First-principles data

1. SnPtS2Se2 (Pm), sheet, 3 layers: HSE06@PBE theoretical Eg^dir 1.500 eV
2. Fe2Co21B6 (Fm-3m), neutral B interstitial, 29-atom simulation cell: DFT-r2SCAN DOS near EF (about ±0.4 eV) 0.838 states/eV per atom, spin polarization ratio near the Fermi energy -54.63 %, M_tot per cell 33.88 μB, maximum atom-resolved spin moment 3.146 μB
3. (100)-oriented TiRuO4 surface (Cmmm), film thickness 12.9 Å: DFT-PBE work function Φ 5.65 eV
4. Si3Ge2Sn (P3m1), neutral H interstitial, 24-atom simulation cell: DFT-r2SCAN (remark: doubtful) M_tot per cell 0.326 μB, maximum atom-resolved spin moment 0.046 μB
5. PdTaNbS6 (Cm), neutral S interstitial, 27-site supercell, all Δμ = 0 relative to the elemental phases: PBE+D3(BJ) defect formation energy 1.17 eV
6. In5GaBAlP8 (Pm): DFT-PBEsol mean Ga–neighbor distance (4 nearest neighbors) 2.395 Å, mean B–neighbor distance (4 nearest neighbors) 2.134 Å
7. (10-10)-oriented WAs surface (P63mc), film thickness 7.9 Å: DFT-PBE (remark: doubtful) DOS near EF (about ±0.4 eV) 0.840 states/eV per atom
8. (100)-oriented ordered Zr0.5Ti0.5O2 surface (I-4m2), film thickness 5.8 Å: r2SCAN+D3(BJ) IP 6.91 eV
9. ordered Nb0.25Ta0.75Se2 (C2/m): PET-OMat-S (machine-learned potential) formation energy from the elements -0.61 eV atom⁻¹
10. Lu3Pt2NiBi3 (Imm2), (010) surface, 13.7 Å film: PET-OMat-S+D3(BJ) (machine-learned potential) surface energy σ 1.39 J m⁻²
11. IrAgSi2 (Pmn21): DFT-PBEsol cell parameter a 3.568 Å, lattice parameter b 5.584 Å, unit-cell parameter c 6.068 Å, density 9.786 g/cm^3, average nearest-neighbour interatomic distance 2.408 Å, minimum nearest-neighbour distance 2.403 Å
12. γ-GaSe (R3m), sheet, 4 layers: PBE0@PBE theoretical electronic band gap 2.43 eV [measured: GaSe (R3m): band gap 3.5 eV (film, doped, 1 layer, 77 K, Scanning tunnelling spectroscopy)]
13. Fe3Cu (Pm-3m): DFT-r2SCAN theoretical electronic band gap 0.00 eV
14. ordered SnS1.5Se0.5 (Pm), two-dimensional crystal, 1 ML: PBE+D3(BJ) average nearest-neighbour interatomic distance 2.604 Å, vertical distance between the top and bottom atoms 3.114 Å, cell parameter a 3.700 Å, lattice parameter b 6.399 Å
15. B2 AuMg (Pm-3m), (110) surface, 13.8 Å film: PBE+D3(BJ) DOS near EF (about ±0.2 eV) 0.290 states/eV per atom
16. ordered Mg0.5Zn0.5O (R-3m), In at the Zn position, +1% biaxial strain in the (0001) plane (cubic {111}), 1 in 7 substituted: DFT-PBE substitutional energy 1.74 eV